crystal, symmetry, case, method, remark, result, lab value
TiTaNbCo9, No. 38, -1% uniaxial strain along [100], DFT (PBE), doubtful, spin polarization near E_F -48.15 %, -
bismuth, No. 221, at 10 GPa, LAK, -, cell volume per atom 32 A^3/atom, Bi (R-3m) at ambient pressure: volume 35.38 Å³/atom (diffraction)